Calculated properties

Crystal  Space group  System  Functional  Remark  Result  measured
ZnSnN2  P3m1, trigonal  -  r2SCAN  -  incompressibility 178 GPa  -
Sc5Ru  C2/m  (100) surface  r2SCAN+rVV10  -  specific surface energy 1.24 J m-2  -
Ba3Ni6V2O8(AsO4)4  P1  -  r2SCAN+U+rVV10  -  magnetization M 0.00 μB/atom  -
Bi2O2(TeO3)  Aem2, orthorhombic  -  HSE06  -  calculated lowest direct bandgap 3.61 eV; mass density 7.63 g/cm^3; decomposition energy (negative if stable) -44 meV/atom  band gap = 3.21 eV, density = 7.78 g/cm³ (smirnite, specific gravity)
La2BiTe  R-3m, rhombohedral  -  r2SCAN  -  weighted surface energy of the Wulff shape 0.49 J m-2; surface area fraction of the dominant form on the equilibrium crystal shape 100 %; equilibrium morphology flatness 1.01; crystal elongation from the Wulff construction 1; equilibrium morphology sphericity 0.81; E_form (5 nm NP) -1.432 eV per atom  -
Sc2Tc  I4/mmm, tetragonal  -  r2SCAN  -  calculated energy band gap 0.00 eV  -
ScHfNb2C4  R3m, rhombohedral  -  r2SCAN  -  G 189 GPa; tensile modulus 454 GPa  -
wakefieldite (YVO4)  -  -  HSE06  -  magnetization M 0.00 μB/atom  -
CaBeO2  I-42d, tetragonal  -  r2SCAN  -  mass density 3.33 g/cm^3; decomposition energy (negative if stable) 187 meV/atom; cohesion energy 5.80 eV per atom  -
B1 NaH  -  -  r2SCAN  -  mean atomic volume 13.8 Å³/atom  volume = 14.53 Å³/atom (diffraction)
ordered ZnSe0.8S0.2  I-4, tetragonal  -  r2SCAN+rVV10  -  hydrogenic donor ionization energy ED 23.5 meV; aB* of a hydrogen-like donor 33.3 Å; static dielectric constant for point-charge screening 9.2  -
TiTeSe  P3m1  -  anisotropic Eliashberg theory in PBEsol  -  Tc (aniso. Eliashberg) 0.2 K  -
PtInSn  F-43m  neutral Sn vacancy  r2SCAN  -  total magnetic moment change ΔM upon vacancy formation 0.00 μB  -
Bi8CoIn3Nb4O28(112) slab  P2, monoclinic  non-spin-polarized  r2SCAN  -  specific surface energy 0.90 J m-2  -
Cu2ZnSnSeS3  P1, triclinic  -  a search for surface states (r2SCAN)  may differ on a face or cut of like energy; a learned potential puts a cut that couldn't be used 0.07 J/m² lower  calculated portion of the bandgap spanned by surface states 0.45 eV  -
Nb4W5(301) slab  I4/mmm, tetragonal  -  r2SCAN  -  specific surface energy 2.94 J m-2  -